{"compound": "monoclinic HfSnPt₂S₈", "space_group": "No. 12", "system": "C2/m order with 33% unlike pairs", "method": "r²SCAN", "calculated band gap [eV]": 1.1}
{"compound": "monoclinic MnFePdNi", "space_group": "No. 10", "method": "optB88-vdW", "remark": "not the ground state", "calculated band gap [eV]": 0.0}
{"compound": "trigonal ordered In₀.₁₂₅Ga₀.₈₇₅Se₀.₆₂₅S₀.₃₇₅", "space_group": "No. 156", "system": "at 1.5 GPa", "method": "HSE06+D3", "calculated band gap [eV]": 1.9}
{"compound": "rhombohedral Nb₄N₃", "space_group": "No. 166", "experimental value": "Nb4N3 (tetragonal, I4/mmm): band gap = 0 eV (a metal, no gap)", "method": "GGA-PBEsol", "calculated band gap [eV]": 0.0}
{"compound": "monoclinic Hf₃S₅Se", "space_group": "No. 8", "experimental value": "Hf3S5Se (alloy, P-3m1): band gap = 1.73 eV (300 K, optical absorption edge)", "method": "rev-vdW-DF2", "calculated band gap [eV]": 0.8}
{"compound": "orthorhombic VOBr₂ (vanadium oxydibromide)", "space_group": "No. 71", "system": "spins alternating (001) planes", "method": "HSE06+D3(BJ)", "calculated band gap [eV]": 1.1}
{"compound": "monoclinic C₁₆H₆Cl₂N₄", "space_group": "No. 14", "system": "at 4 GPa", "method": "HSE06+D3(BJ)", "calculated band gap [eV]": 1.9}
{"compound": "monoclinic C₆H₃F₃", "space_group": "No. 15", "method": "rVV10", "calculated band gap [eV]": 4.3}
{"compound": "Zn3CdGa2N2O4", "space_group": "P1", "method": "HSE06", "calculated band gap [eV]": 2.2}
{"compound": "CV2", "space_group": "P-3m1", "system": "+2.4% uniaxial strain along [0001]", "experimental value": "unstrained VC0.5 (alloy, orthorhombic, Pbcn): band gap = 0 eV (a metal, no gap)", "method": "HISS", "calculated band gap [eV]": 0.0}
{"compound": "orthorhombic TiMoAs₂", "space_group": "No. 26", "system": "-1% uniaxial strain along [001]", "method": "SOGGA", "calculated band gap [eV]": 0.0}
{"compound": "Ba3Ni2O5", "space_group": "Immm", "method": "PBEsol+DMFT", "calculated band gap [eV]": 0.7}